## Li₈CeO₆ (space group R-3, #148), wavelength: 210, thickness: 2000, diameter: 80, bias: 5, gap: HSE06, bands: semilocal
AMSET (on r2SCAN's bands) results
photodiode electron mobility μn: 0.0 cm²/(V s)
hole mobility in the photodiode: 3.4 cm²/(V s)

## LaYZnAl₃ (space group R3m, #160)
r2SCAN results
heat of formation: -0.49 eV atom⁻¹

## Bi₂PdO₄ (space group P4/ncc, #130)
r2SCAN results
lattice thermal conductivity along the most conductive direction at 300 K (BTE, r2SCAN): 5.66 W m⁻¹ K⁻¹

## LaMoO₃ (space group Pnma, #62)
r2SCAN+U+rVV10 results
total magnetic moment per atom: 0.00 μB/atom

## RbGdSe2 (space group R-3m)
r2SCAN results
mean atomic volume: 31.4 Å^3/atom
expt.: volume = 30.84 Å³/atom (153 K, diffraction)

## zircon-type gadolinium vanadate
r2SCAN+U with the gap of HSE06, with independent particles results
film extinction coefficient at 365 nm: 0.00
refractive index n of the film at 365 nm: 2.21

## ZrTeS (space group P3m1, #156)
Boltzmann equation in r2SCAN+rVV10 results
off-diagonal fraction κOD/κL at 300 K (BTE, r2SCAN): 0.00 %
average phonon linewidth-to-frequency ratio at 300 K from the Boltzmann transport equation with r2SCAN: 1.20 %

## CdSbP (space group C2, #5), temperature: 600, bands: hse06, carriers: electrons, doping: 19
strained cells' stresses (r2SCAN+rVV10) results
longitudinal elastic stiffness given to AMSET: 70 GPa

## CaSc₂S₄ (space group Pnma, #62)
r2SCAN results
mean atomic volume: 20.8 Å^3/atom
expt.: volume = 20.63 Å³/atom (diffraction)

## SrWN3 (space group P21/c)
r2SCAN+rVV10 results
theoretical VBM–CBM gap: 1.09 eV

## Ho2CCl2 (space group R-3m)
HSE06+D3 results
remark: 4f levels left out
theoretical VBM–CBM gap: 1.61 eV

## LiVOF3 (space group P21)
r2SCAN+U results
remark: the magnetic order is undecided
total magnetic moment per atom: 0.17 μB/atom